Relaxed structures from a DFT study of Bi on Pb's site in PbZrO3 (Pbam)

They can include metastable forms and reference structures, such as a clean host or a free molecule. Learned potentials proposed many of the starting structures, and made any amorphous part.

A periodic cell (BiO48Pb15Zr16, charge +1), relaxed in r2SCAN with forces of up to 0.12 eV/Å left:
80
Lattice="-5.9157 0 8.2202 5.9157 0 8.2202 0 11.8259 0" pbc="T T T"
O 0.235 2.759 1.638
O -0.162 8.977 1.785
Zr 1.426 4.403 2.018
Zr -1.407 7.369 2.051
O -0.038 5.844 2.183
O 0.011 0.01 2.45
Pb -1.783 4.461 4.036
Pb 1.178 1.397 4.098
O -1.309 1.855 4.104
O 1.607 4.072 4.084
Pb 1.789 7.353 4.128
O -1.616 7.741 4.103
O 1.337 9.989 4.107
Pb -1.153 10.32 4.184
O 0.061 0.04 5.783
O -2.917 5.881 5.78
O 2.993 5.888 5.772
O 0.059 5.967 6.013
O 3 11.779 6.023
Zr 4.328 1.455 6.088
Zr 1.42 4.436 6.144
O -2.844 11.722 6.076
Zr -1.536 1.463 6.155
Zr -1.414 7.37 6.158
Zr -4.377 10.341 6.157
Zr 1.544 10.332 6.161
O -0.238 9.061 6.337
O 0.131 2.865 6.434
O 3.107 3.051 6.412
O -3.161 8.715 6.406
O 2.744 8.689 6.388
O -2.885 2.982 6.474
Bi -4.903 1.44 7.988
O -1.173 1.119 8.214
O 4.772 1.084 8.21
Pb 1.2 1.528 8.2
Pb -1.745 4.346 8.188
Pb 4.197 4.374 8.182
O -4.098 4.834 8.215
O 1.768 4.785 8.213
O -1.754 7.067 8.216
O 4.127 7.079 8.215
Pb -4.169 7.421 8.226
Pb 1.757 7.405 8.213
Pb 4.674 10.242 8.224
Pb -1.251 10.321 8.191
O 1.172 10.633 8.213
O -4.762 10.767 8.23
O 0.21 2.802 10.031
O -2.734 3.112 10.043
O -3.128 8.749 10.031
O 3.19 3.116 10.055
O 2.768 8.723 10.073
Zr -1.543 1.45 10.249
O -0.227 9.051 10.157
Zr 4.394 1.457 10.299
Zr 1.425 4.436 10.262
Zr -1.43 7.36 10.257
Zr -4.392 10.349 10.275
Zr 1.55 10.358 10.251
O 2.946 0.031 10.382
O 0 5.907 10.44
O -2.937 11.799 10.43
O 0.023 0.022 10.601
O -2.961 5.917 10.653
O 2.943 5.921 10.671
Pb 1.192 1.427 12.219
Pb -1.176 10.229 12.153
O -1.284 1.804 12.325
O 1.613 4.061 12.336
Pb -1.809 4.461 12.263
Pb 1.816 7.37 12.297
O -1.636 7.772 12.327
O 1.311 10.105 12.344
O 0.224 0.269 14.241
O 0.045 5.959 14.244
Zr 1.443 4.467 14.37
Zr -1.415 7.38 14.373
O -0.211 9.061 14.618
O 0.103 2.921 14.813

A periodic cell (BiO48Pb15Zr16, charge -1), relaxed in r2SCAN with forces of up to 0.18 eV/Å left:
80
Lattice="-5.9157 0 8.2202 5.9157 0 8.2202 0 11.8259 0" pbc="T T T"
O 0.205 2.785 1.65
O -0.123 8.944 1.764
Zr 1.451 4.44 2.023
Zr -1.414 7.34 2.05
O -0.054 5.837 2.13
O -0.039 11.772 2.383
O -1.265 1.82 4.064
O 1.446 4.144 4.061
Pb -1.725 4.266 4.097
Pb 1.806 7.304 4.106
O -1.638 7.736 4.1
O 1.331 9.97 4.12
Pb -1.171 10.406 4.108
Pb 1.142 1.51 4.233
O -3.052 6 5.821
O 2.846 6.017 5.849
O -0.046 11.788 5.794
O -2.947 11.808 5.913
O 2.916 0.048 6.003
O 3.223 3.223 6.039
Zr 1.437 4.435 6.133
O -0.063 5.842 6.094
Zr -1.422 7.356 6.146
Zr -4.352 10.341 6.131
Zr 4.394 1.446 6.249
Zr -1.574 1.463 6.177
O -2.679 3.194 6.198
Zr 1.541 10.347 6.168
O 0.249 2.733 6.28
O -3.071 8.78 6.438
O -0.147 8.955 6.442
O 2.84 8.81 6.464
O -1.295 1.245 8.217
Bi -4.915 1.361 8.214
Pb 1.266 1.51 8.218
O 3.739 1.821 8.216
Pb 4.151 4.219 8.22
Pb -1.682 4.431 8.218
O 1.754 4.491 8.216
O -4.016 4.784 8.217
O -1.772 6.997 8.217
O 4.158 7.106 8.218
Pb -4.143 7.44 8.223
Pb 1.802 7.468 8.222
Pb -1.211 10.237 8.221
Pb 4.779 10.201 8.223
O -4.616 10.669 8.216
O 1.196 10.685 8.217
O -3.064 8.787 9.993
O 2.848 8.818 9.966
O -0.142 8.951 9.99
Zr 4.396 1.444 10.182
O 0.251 2.731 10.152
O -2.674 3.201 10.233
Zr -1.575 1.464 10.257
Zr 1.436 4.434 10.301
O -0.07 5.835 10.336
Zr -1.422 7.355 10.29
Zr -4.353 10.342 10.306
Zr 1.541 10.348 10.267
O 2.908 0.055 10.434
O 3.228 3.229 10.394
O -2.958 11.819 10.514
O -3.06 6.008 10.611
O 2.839 6.023 10.583
O -0.051 11.787 10.64
Pb 1.143 1.504 12.204
Pb -1.726 4.269 12.34
Pb 1.806 7.3 12.34
O -1.638 7.737 12.335
O 1.325 9.972 12.315
Pb -1.167 10.4 12.334
O -1.268 1.822 12.367
O 1.443 4.146 12.371
O -0.025 11.786 14.047
O -0.046 5.846 14.307
Zr 1.451 4.439 14.411
Zr -1.414 7.342 14.389
O -0.132 8.955 14.662
O 0.201 2.789 14.787

A periodic cell (BiO48Pb15Zr16, charge -3), relaxed in r2SCAN with forces of up to 0.13 eV/Å left:
80
Lattice="-5.9157 0 8.2202 5.9157 0 8.2202 0 11.8259 0" pbc="T T T"
O 0.048 2.977 1.597
O -0.028 8.841 1.686
Zr -1.402 1.37 1.988
O -0.085 5.841 2.012
Zr -1.42 7.335 2.066
O -0.354 11.437 2.496
O -1.217 1.792 4.05
Pb 1.839 7.492 4.019
Pb -1.554 4.177 4.097
O 1.155 4.194 4.07
O -1.53 7.621 4.091
O 1.353 9.971 4.122
Pb -1.26 10.337 4.298
Pb 1.367 1.663 4.442
O -2.979 5.907 5.784
O 2.943 2.946 5.85
O 2.92 5.91 5.917
O -2.858 11.717 5.9
O -0.022 11.781 5.857
O 3.012 0.009 5.971
O -2.781 3.113 6.02
Zr 1.476 4.477 6.142
Zr -1.435 7.351 6.148
Zr -4.391 10.364 6.106
Zr -1.568 1.463 6.18
Zr -4.427 4.403 6.204
Zr 1.581 10.39 6.152
O 0.155 2.757 6.275
O -0.098 5.811 6.288
O -3.173 8.661 6.258
O 2.815 8.775 6.397
O -0.166 8.954 6.419
O -1.294 1.19 8.221
Pb 1.347 1.664 8.221
O 3.847 1.81 8.211
O 1.678 4.284 8.204
O -4.055 4.733 8.197
O -1.821 7.062 8.212
O 4.192 7.175 8.192
Pb -1.125 10.297 8.21
O -4.52 10.562 8.183
O 1.215 10.62 8.199
Pb -1.571 4.638 8.267
Pb -4.255 7.518 8.346
Pb 1.823 7.514 8.277
Pb 4.727 10.117 8.309
Bi -4.764 1.246 8.418
Pb 4.313 4.192 8.401
O 2.958 8.922 9.894
O -0.075 8.896 9.966
O 0.225 2.707 10.132
O -0.189 5.769 10.136
O -3.101 8.826 10.109
Zr -1.616 1.482 10.242
Zr -4.423 4.453 10.266
Zr 1.456 4.475 10.304
Zr -1.444 7.402 10.281
Zr 1.553 10.378 10.287
Zr -4.41 10.531 10.305
O 2.82 0.157 10.377
O -2.733 3.183 10.359
O 3.168 3.196 10.434
O 2.768 6.077 10.402
O -3.131 6.07 10.51
O -0.047 11.758 10.607
O -2.785 11.698 10.785
Pb 1.22 1.524 12.046
O -1.192 1.802 12.341
O 1.24 4.25 12.323
O -1.648 7.646 12.319
O 1.433 9.965 12.285
Pb -1.296 10.489 12.304
Pb -1.466 4.176 12.536
Pb 1.715 7.309 12.583
O -0.04 11.742 13.949
O 0.153 6.075 14.258
Zr -1.404 7.353 14.393
Zr -1.355 1.456 14.509
O -0.253 3.268 14.523
O -0.142 8.971 14.644

A periodic cell (BiO48Pb15Zr16, charge -2, atomic moments summing to 0.8 μB), relaxed in r2SCAN:
80
Lattice="-5.9157 0 8.2202 5.9157 0 8.2202 0 11.8259 0" pbc="T T T"
O 0.065 2.947 1.592
O -0.039 8.87 1.695
O -0.104 5.826 2.01
Zr -1.417 7.348 2.062
O -0.174 11.607 2.372
O -1.232 1.79 4.052
Pb -1.537 4.208 4.126
O 1.162 4.205 4.067
O -1.587 7.676 4.089
O 1.338 9.945 4.12
Pb 1.843 7.333 4.161
Pb -1.189 10.407 4.21
Pb 1.318 1.615 4.408
O -2.975 5.916 5.764
O -0.001 11.802 5.818
O 2.968 2.963 5.853
O 2.918 5.911 5.872
O -2.851 11.702 5.909
O -2.804 3.097 6.032
O 3.003 11.81 5.959
Zr -1.43 7.362 6.148
Zr -4.373 10.339 6.112
Zr -1.58 1.463 6.176
Zr -4.433 4.425 6.189
Zr 1.474 4.448 6.153
O -0.062 5.845 6.227
Zr 1.565 10.364 6.17
Zr 4.499 1.454 6.291
O 0.149 2.766 6.275
O -3.173 8.67 6.319
O 2.791 8.748 6.394
O -0.195 8.988 6.406
O -1.303 1.194 8.216
Pb 1.31 1.631 8.215
O 3.793 1.822 8.22
O 1.69 4.322 8.209
O -4.035 4.752 8.204
O -1.817 7.01 8.208
O 4.166 7.138 8.203
Pb -1.159 10.284 8.235
O 1.21 10.632 8.206
O -4.557 10.705 8.208
Bi -4.796 1.284 8.301
Pb -1.56 4.609 8.28
Pb -4.227 7.395 8.306
Pb 1.807 7.5 8.301
Pb 4.768 10.195 8.316
Pb 4.315 4.221 8.386
O 2.942 8.908 9.904
O -3.035 8.822 10.015
O -0.068 8.878 9.966
O 0.237 2.702 10.128
Zr 4.453 1.423 10.206
Zr -1.595 1.485 10.242
O -0.204 5.742 10.157
Zr -4.429 4.441 10.272
Zr 1.454 4.466 10.308
Zr -1.443 7.389 10.298
Zr -4.348 10.377 10.33
Zr 1.549 10.367 10.287
O 2.855 0.124 10.413
O -2.708 3.201 10.353
O 3.184 3.224 10.448
O 2.757 6.087 10.448
O -3.146 6.075 10.545
O -0.058 11.755 10.61
O -2.863 11.745 10.672
Pb 1.196 1.52 12.107
O -1.198 1.79 12.344
O 1.211 4.238 12.331
O -1.646 7.665 12.332
O 1.398 9.961 12.3
Pb -1.267 10.509 12.336
Pb -1.484 4.174 12.498
Pb 1.761 7.311 12.505
O -0.02 11.767 13.966
O 0.135 6.062 14.308
Zr -1.392 7.371 14.414
O -0.166 3.174 14.603
O -0.157 9.001 14.684

A periodic cell (BiO48Pb15Zr16, atomic moments summing to 0.8 μB), relaxed in r2SCAN with forces of up to 0.24 eV/Å left:
80
Lattice="-5.9157 0 8.2202 5.9157 0 8.2202 0 11.8259 0" pbc="T T T"
O 0.273 2.736 1.633
O -0.124 8.908 1.775
Zr 1.453 4.451 2.033
Zr -1.422 7.318 2.052
O -0.075 5.807 2.168
O -0.144 11.721 2.309
O -1.297 1.846 4.102
O 1.541 4.103 4.075
Pb -1.771 4.316 4.114
Pb 1.801 7.336 4.095
O -1.635 7.742 4.103
O 1.286 10.006 4.104
Pb -1.16 10.347 4.104
Pb 1.166 1.51 4.261
O -3.055 6.008 5.819
O 2.835 6.022 5.83
O -0.101 11.765 5.794
O 2.81 0.123 5.94
O -3.063 0.098 6.072
O -0.083 5.825 6.072
Zr 4.37 1.425 6.158
Zr -1.555 1.47 6.182
O 3.233 3.198 6.154
Zr 1.44 4.451 6.151
Zr -1.423 7.361 6.153
Zr -4.382 10.358 6.161
Zr 1.513 10.353 6.167
O 0.286 2.722 6.28
O -2.658 3.212 6.25
O -3.069 8.805 6.413
O -0.135 8.949 6.441
O 2.845 8.837 6.458
O -1.177 1.243 8.218
Bi -4.702 1.502 8.22
Pb 1.272 1.528 8.216
O 4.181 1.531 8.217
Pb 4.212 4.161 8.22
Pb -1.69 4.449 8.218
O 1.766 4.529 8.217
O -4.055 4.772 8.217
O -1.775 7.021 8.218
O 4.156 7.096 8.217
Pb -4.153 7.477 8.222
Pb 1.801 7.469 8.224
Pb 4.752 10.156 8.22
Pb -1.213 10.259 8.22
O -4.659 10.589 8.215
O 1.189 10.732 8.217
O -3.062 8.813 10.017
O 2.854 8.847 9.97
O -0.129 8.943 9.988
O 0.287 2.719 10.153
O -2.655 3.218 10.18
Zr 4.369 1.423 10.277
Zr -1.557 1.47 10.253
O 3.235 3.201 10.281
Zr 1.438 4.452 10.286
Zr -1.423 7.362 10.284
Zr -4.384 10.358 10.273
Zr 1.512 10.353 10.268
O -3.076 0.11 10.352
O -0.094 5.816 10.359
O 2.802 0.128 10.496
O -3.064 6.016 10.613
O 2.826 6.031 10.599
O -0.106 11.762 10.64
Pb 1.165 1.508 12.176
O -1.3 1.847 12.331
Pb -1.772 4.319 12.324
O -1.634 7.741 12.332
O 1.284 10.004 12.328
Pb -1.158 10.342 12.342
O 1.539 4.105 12.359
Pb 1.799 7.332 12.352
O -0.136 11.727 14.12
O -0.066 5.812 14.264
Zr 1.454 4.447 14.403
Zr -1.42 7.317 14.385
O -0.131 8.915 14.651
O 0.272 2.736 14.804

A periodic cell (BiO48Pb15Zr16, charge +3), relaxed in r2SCAN:
80
Lattice="-5.9157 0 8.2202 5.9157 0 8.2202 0 11.8259 0" pbc="T T T"
O -0.261 2.323 0.823
O -0.206 9.019 1.844
Zr -1.397 7.357 2.031
O -0.126 5.728 2.124
Zr -1.604 1.387 2.251
O 0.009 0.037 2.486
Pb -1.705 4.526 3.979
Pb 1.29 1.362 4.149
O 1.336 4.004 4.061
O -1.584 7.65 4.113
O 1.344 10.022 4.145
O -1.216 1.95 4.155
Pb 1.798 7.489 4.23
Pb -1.087 10.2 4.153
O 2.952 5.918 5.75
O 0.034 0.018 5.816
O -2.842 5.788 5.957
O 2.965 0.059 6.126
Zr 1.421 4.43 6.117
O 0.076 5.968 6.123
Zr -4.37 10.293 6.124
O -3.002 0.073 6.19
Zr -1.424 1.473 6.157
O 3.203 3.179 6.239
Zr -1.403 7.371 6.173
Zr 1.565 10.362 6.218
O -0.18 9.034 6.344
O 2.764 8.703 6.359
O -3.088 8.756 6.424
O 0.138 2.86 6.522
O -2.925 2.905 6.55
Bi -4.431 1.401 7.605
Pb -1.773 4.456 8.068
O -1.181 1.109 8.239
O 1.77 4.727 8.222
O -4.183 4.815 8.233
O 4.112 7.088 8.216
Pb 1.72 7.345 8.212
Pb -4.148 7.5 8.219
Pb -1.257 10.317 8.192
Pb 4.811 10.317 8.203
O 1.177 10.646 8.237
Pb 1.197 1.53 8.292
O 4.625 1.482 8.33
Pb 4.192 4.415 8.264
O -1.754 7.079 8.254
O -4.666 10.674 8.257
O -3.069 2.894 9.978
O 0.15 2.821 10.113
O -3.166 8.717 10.085
Zr -1.607 1.496 10.23
O 3.174 3.124 10.232
O 2.708 8.66 10.175
O -0.269 9.093 10.166
Zr 1.42 4.464 10.277
Zr -4.319 4.56 10.311
Zr -1.424 7.401 10.29
Zr 1.516 10.347 10.267
Zr -4.377 10.369 10.282
O 2.916 11.821 10.44
O 0.077 6.019 10.454
O -2.861 11.719 10.508
O 0.019 0.035 10.599
O 2.946 5.924 10.618
O -2.924 5.877 10.679
Pb 1.138 1.581 12.13
Pb 1.797 7.417 12.143
Pb -1.226 10.353 12.1
O -1.302 1.761 12.316
O 1.552 4.144 12.348
O -1.639 7.776 12.35
O 1.29 10.063 12.355
Pb -1.602 4.548 12.563
O -0.115 5.823 14.201
Zr -1.541 1.508 14.29
O 0.114 0.146 14.425
Zr 1.445 4.509 14.378
Zr -1.423 7.426 14.394
O 0.239 2.789 14.597
O -0.134 8.994 14.724

A periodic cell (BiO48Pb15Zr16, charge -5), relaxed in r2SCAN:
80
Lattice="-5.9157 0 8.2202 5.9157 0 8.2202 0 11.8259 0" pbc="T T T"
O -0.139 9.066 1.667
O -0.29 3.278 1.937
Zr -1.414 1.441 2.002
Zr 1.431 4.464 2.037
O 0.181 6.13 2.027
Zr -1.406 7.378 2.036
O -0.037 11.77 2.739
Pb -1.538 4.211 3.914
O -1.21 1.83 4.121
O 1.214 4.287 4.1
O -1.345 7.575 4.078
Pb 1.731 7.597 4.061
O 1.319 9.934 4.11
Pb -1.231 10.401 4.213
Pb 1.223 1.578 4.349
O -2.914 5.867 5.832
O -2.76 11.642 5.805
O 0.065 0.009 5.894
O 2.932 2.925 5.893
O -2.984 2.965 6.029
O 3.086 5.768 6.028
O -3.198 8.625 6.026
O 3.062 11.761 6.01
Zr 1.466 4.488 6.136
Zr -1.43 7.346 6.126
Zr 1.553 10.386 6.149
Zr -1.615 1.508 6.187
Zr -4.422 4.468 6.178
O 2.716 8.642 6.179
Zr -4.408 10.455 6.216
O 0.105 2.818 6.347
O 0.051 5.954 6.361
O -0.225 9.024 6.376
Bi -5.071 0.854 8.211
O -1.419 1.184 8.207
Pb 1.319 1.79 8.222
O 3.786 1.883 8.222
O 1.762 4.219 8.219
Pb 4.301 4.22 8.204
O -4.194 4.585 8.2
O -1.813 7.246 8.209
O 4.103 7.24 8.221
Pb -4.22 7.634 8.247
Pb 1.719 7.665 8.233
O -3.761 9.924 8.219
Pb -1.281 10.331 8.202
O 1.42 10.325 8.218
Pb 4.61 10.335 8.215
Pb -1.686 4.702 8.494
O 0.054 2.867 10.036
O 0.006 5.927 10.018
O -0.198 9.012 10.051
Zr -1.621 1.494 10.238
O 2.754 8.667 10.238
Zr -4.419 10.463 10.213
O -2.962 2.983 10.276
Zr 1.477 4.489 10.309
Zr -1.439 7.409 10.328
Zr 1.564 10.371 10.316
O -2.818 5.771 10.358
O -3.203 8.599 10.395
O 3.048 11.773 10.422
O 0.059 0.019 10.53
O 3.066 5.8 10.468
O 2.922 2.94 10.564
O -2.77 11.64 10.644
Pb 1.217 1.568 12.107
Pb -1.215 10.442 12.246
O -1.231 1.846 12.298
O 1.136 4.287 12.313
O 1.316 9.967 12.33
O -1.46 7.519 12.359
Pb 1.729 7.492 12.501
Pb -1.504 4.229 12.562
O -0.027 11.807 13.684
Zr -1.42 1.46 14.44
O 0.182 6.148 14.356
Zr -1.409 7.367 14.427
O -0.291 3.303 14.489
O -0.16 9.08 14.734

A periodic cell (BiO48Pb15Zr16, charge -4, atomic moments summing to 0.8 μB), relaxed in r2SCAN with forces of up to 0.15 eV/Å left:
80
Lattice="-5.9157 0 8.2202 5.9157 0 8.2202 0 11.8259 0" pbc="T T T"
O -0.144 9.067 1.649
O -0.276 3.25 1.914
Zr 1.43 4.456 2.04
O 0.172 6.117 2.02
Zr -1.407 7.381 2.039
O 0.024 0.004 2.56
Pb -1.544 4.216 3.936
O -1.233 1.785 4.105
O 1.192 4.285 4.097
O -1.344 7.609 4.072
Pb 1.731 7.574 4.088
O 1.31 9.947 4.09
Pb -1.185 10.428 4.183
Pb 1.22 1.601 4.32
O -2.904 5.845 5.8
O 0.073 0.018 5.872
O 2.904 2.921 5.866
O -2.745 11.618 5.865
O -3.016 2.933 6.011
O 3.097 5.756 6.012
O -3.209 8.589 5.994
O 3.062 11.759 6.009
Zr 1.456 4.496 6.135
Zr -1.429 7.354 6.121
Zr 1.55 10.382 6.147
Zr -1.612 1.508 6.182
Zr 4.435 1.495 6.233
Zr -4.423 4.463 6.178
O 2.707 8.64 6.165
Zr -4.368 10.391 6.222
O 0.084 2.835 6.328
O 0.065 5.974 6.332
O -0.238 9.044 6.353
Bi -5.005 0.909 8.201
O -1.414 1.209 8.208
Pb 1.281 1.8 8.218
O 3.77 1.913 8.225
O 1.753 4.231 8.22
Pb 4.311 4.264 8.205
O -4.165 4.6 8.198
O -1.813 7.227 8.206
O 4.091 7.255 8.221
Pb 1.713 7.673 8.233
O -3.728 9.872 8.217
O 1.432 10.319 8.217
Pb 4.613 10.326 8.22
Pb -1.279 10.352 8.201
Pb -4.226 7.572 8.254
Pb -1.68 4.694 8.503
O 0.017 5.938 10.042
O 0.04 2.877 10.051
O -0.214 9.03 10.069
Zr -1.615 1.495 10.247
Zr 4.443 1.474 10.214
Zr -4.379 10.402 10.202
O -2.985 2.957 10.286
Zr 1.469 4.494 10.313
Zr -1.434 7.412 10.333
O 2.746 8.666 10.255
Zr 1.559 10.367 10.319
O -2.807 5.75 10.37
O -3.218 8.563 10.417
O 3.044 11.773 10.427
O 3.072 5.791 10.494
O 0.063 0.022 10.553
O 2.903 2.937 10.596
O -2.762 11.618 10.578
Pb 1.222 1.593 12.145
O -1.255 1.792 12.319
O 1.116 4.28 12.317
O 1.302 9.985 12.348
Pb -1.171 10.488 12.285
O -1.459 7.548 12.364
Pb -1.507 4.231 12.549
Pb 1.731 7.459 12.47
O 0.033 0.036 13.863
O 0.179 6.14 14.362
Zr -1.407 7.37 14.424
O -0.29 3.288 14.506
O -0.166 9.083 14.755

A periodic cell (BiO48Pb15Zr16, charge +1), relaxed in r2SCAN with forces of up to 0.11 eV/Å left:
80
Lattice="-5.9157 0 8.2202 5.9157 0 8.2202 0 11.8259 0" pbc="T T T"
O -0.211 9.043 1.83
O 0.251 2.743 1.926
Zr -1.423 7.378 2.049
Zr 1.435 4.45 2.059
O -0.013 5.895 2.206
O 0.041 0.062 2.55
Bi 0.937 1.506 4.086
O -1.239 1.878 4.107
O 1.627 4 4.108
Pb -1.803 4.502 4.099
Pb 1.795 7.389 4.114
O -1.635 7.732 4.107
O 1.34 9.96 4.107
Pb -1.173 10.292 4.113
O 0.048 0.068 5.663
O -2.964 5.918 5.798
O 2.949 5.907 5.775
O 2.942 0.024 6.006
O -0.001 5.907 6.007
O -2.937 11.811 6.011
Zr 1.546 10.361 6.149
Zr -1.566 1.468 6.205
Zr 4.377 1.472 6.152
Zr 1.431 4.446 6.154
Zr -1.422 7.376 6.166
Zr -4.385 10.356 6.162
O 0.233 2.762 6.316
O -2.767 3.085 6.39
O 3.169 3.109 6.405
O -3.152 8.729 6.407
O 2.772 8.743 6.41
O -0.218 9.049 6.377
O -1.163 1.139 8.206
O 4.756 1.149 8.231
Pb -4.685 1.525 8.223
Pb 1.225 1.528 8.205
Pb -1.75 4.398 8.228
Pb 4.165 4.405 8.197
O -4.14 4.752 8.223
O 1.782 4.753 8.212
O -1.784 7.049 8.221
O 4.131 7.045 8.214
Pb -4.167 7.444 8.205
Pb 1.748 7.444 8.231
Pb -1.22 10.264 8.242
Pb 4.695 10.263 8.193
O -4.752 10.71 8.23
O 1.161 10.706 8.203
O 0.199 2.805 10.031
O -2.743 3.112 10.026
O 3.157 3.095 10.049
O -3.139 8.748 10.023
O 2.769 8.735 10.023
O -0.18 8.991 10.024
Zr 4.343 1.469 10.226
Zr -1.539 1.471 10.282
Zr 1.414 4.443 10.276
Zr -1.425 7.373 10.284
Zr -4.37 10.356 10.285
Zr 1.529 10.356 10.271
O -2.988 0.035 10.436
O -0.019 5.896 10.411
O 2.973 11.815 10.421
O 2.947 5.924 10.638
O -0.008 11.818 10.646
O -2.974 5.911 10.661
Pb 1.14 1.474 12.329
O -1.316 1.839 12.327
O 1.623 4.084 12.326
Pb -1.793 4.426 12.33
Pb 1.795 7.385 12.331
O -1.636 7.754 12.328
O 1.33 9.991 12.327
Pb -1.161 10.374 12.328
O -0.004 11.82 14.009
O -0.014 5.9 14.243
Zr 1.416 4.441 14.376
Zr -1.425 7.374 14.371
O 0.199 2.806 14.616
O -0.182 8.994 14.633

A periodic cell (BiO48Pb15Zr16, charge -1), relaxed in r2SCAN with forces of up to 0.13 eV/Å left:
80
Lattice="-5.9157 0 8.2202 5.9157 0 8.2202 0 11.8259 0" pbc="T T T"
O 0.119 2.909 1.753
Zr 1.433 4.469 2.034
Zr -1.419 7.407 2.032
O -0.244 9.073 1.989
Zr -1.522 1.479 2.187
O 0.032 5.96 2.214
O 0.143 0.127 2.46
O -2.287 1.419 4.106
Bi 0.986 1.587 4.107
O 1.631 4.027 4.107
Pb -1.836 4.53 4.101
Pb 1.795 7.432 4.108
O -1.675 7.762 4.107
O 1.41 9.984 4.106
Pb -1.177 10.215 4.109
O -2.901 5.869 5.749
O 0.145 0.128 5.76
O 3.014 5.857 5.764
Zr -1.521 1.481 6.023
O 0.04 5.968 6.003
Zr 4.36 1.448 6.144
Zr 1.547 10.365 6.144
Zr 1.433 4.471 6.18
Zr -1.419 7.405 6.181
O -0.246 9.075 6.223
Zr -4.375 10.389 6.199
O 3.146 11.638 6.241
O -2.759 11.631 6.31
O -2.824 3.044 6.443
O -3.206 8.665 6.368
O 2.708 8.664 6.372
O 0.114 2.916 6.467
O 3.082 3.034 6.476
O -1.172 1.138 8.179
Pb -4.757 1.524 8.181
Pb 1.158 1.524 8.249
Pb -1.733 4.281 8.193
Pb 4.184 4.283 8.24
O -4.15 4.839 8.209
O 1.766 4.84 8.226
O -1.776 7.103 8.219
O 4.141 7.103 8.215
Pb -4.182 7.47 8.214
Pb 1.734 7.468 8.221
Pb -1.352 10.506 8.201
Pb 4.567 10.502 8.226
O -4.774 10.562 8.25
O 1.142 10.559 8.182
O 4.744 1.138 8.255
O 0.097 2.914 9.986
O -2.826 3.038 9.964
O 3.096 3.05 9.996
O -3.205 8.666 10.063
O 2.713 8.667 10.064
O 3.151 11.634 10.123
O -0.211 9.042 10.24
Zr 1.541 10.387 10.232
O -2.77 11.639 10.194
Zr -1.554 1.446 10.289
Zr 1.411 4.462 10.27
Zr -1.422 7.397 10.263
Zr -4.37 10.365 10.287
O 0.038 5.968 10.444
O 0.135 0.117 10.495
O -2.908 5.861 10.671
O 3.01 5.873 10.689
Pb 1.204 1.506 12.327
O -1.411 1.752 12.327
O 1.628 4.071 12.328
Pb -1.819 4.455 12.323
Pb 1.804 7.455 12.328
O -1.695 7.776 12.328
Pb -1.092 10.224 12.323
O 1.433 10.162 12.327
O 0.137 0.121 14.163
O 0.046 5.975 14.211
Zr 1.413 4.463 14.384
Zr -1.422 7.396 14.39
O -0.214 9.046 14.419
O 0.093 2.92 14.672

A periodic cell (BiO48Pb15Zr16, charge -3), relaxed in r2SCAN with forces of up to 0.15 eV/Å left:
80
Lattice="-5.9157 0 8.2202 5.9157 0 8.2202 0 11.8259 0" pbc="T T T"
O -0.149 3.13 1.278
Zr 1.402 4.261 2.037
Zr -1.38 7.356 2.049
O -0.213 9.017 2.025
Zr -1.412 1.574 2.101
O 0.055 5.906 2.266
O 0.066 0.014 2.399
Bi 1.217 1.715 3.864
Pb -1.155 10.33 3.922
Pb 1.753 7.321 4.028
O -2.089 1.551 4.082
Pb -1.841 4.514 4.149
O -1.67 7.746 4.116
O 1.378 10.043 4.103
O 1.707 4.108 4.161
O -2.924 5.865 5.769
O 2.995 5.896 5.821
O -0.013 5.891 5.927
Zr -1.406 1.496 6.002
Zr 4.32 1.448 6.122
Zr 1.536 10.372 6.115
O -0.136 11.644 6.136
Zr 1.437 4.459 6.213
Zr -1.394 7.405 6.16
Zr -4.367 10.379 6.186
O 3.181 11.588 6.209
O -0.071 8.877 6.323
O -2.88 11.767 6.316
O -2.845 3.023 6.432
O -3.146 8.709 6.381
O 2.759 8.704 6.401
O 3.047 2.999 6.535
O 0.017 2.983 6.606
Pb -4.727 1.456 7.961
Pb -1.302 10.596 8.009
Pb -1.669 4.303 8.135
O 4.726 1.046 8.204
O -1.243 1.201 8.247
Pb 4.244 4.342 8.18
O -4.164 4.832 8.217
O 1.636 4.865 8.238
O -1.764 7.101 8.225
O 4.201 7.205 8.237
Pb -4.152 7.387 8.22
Pb 1.724 7.612 8.197
O 1.282 10.425 8.221
O -4.776 10.533 8.24
Pb 4.543 10.493 8.187
Pb 1.135 1.573 8.342
O 3.038 3.03 9.933
O -2.673 3.203 9.935
O 0.124 2.891 10.034
O -3.229 8.619 10.092
O 2.732 8.668 10.155
Zr 1.564 10.426 10.24
O -2.725 11.548 10.195
O 3.156 11.685 10.211
Zr -1.644 1.449 10.319
Zr 1.421 4.464 10.255
Zr -1.429 7.398 10.259
O -0.178 9.005 10.3
Zr -4.354 10.346 10.257
O 0.126 0.117 10.479
O -0.011 5.933 10.519
O -2.954 5.886 10.693
O 3.005 5.866 10.697
Pb 1.263 1.513 12.29
O -1.287 1.772 12.332
O 1.626 4.052 12.337
Pb -1.782 4.541 12.256
Pb 1.826 7.499 12.262
O -1.703 7.769 12.333
Pb -1.096 10.19 12.265
O 1.437 10.171 12.339
O 0.171 0.174 14.199
O 0.039 5.985 14.236
Zr 1.414 4.468 14.4
Zr -1.433 7.418 14.394
O -0.21 9.075 14.402
O 0.051 2.942 14.663
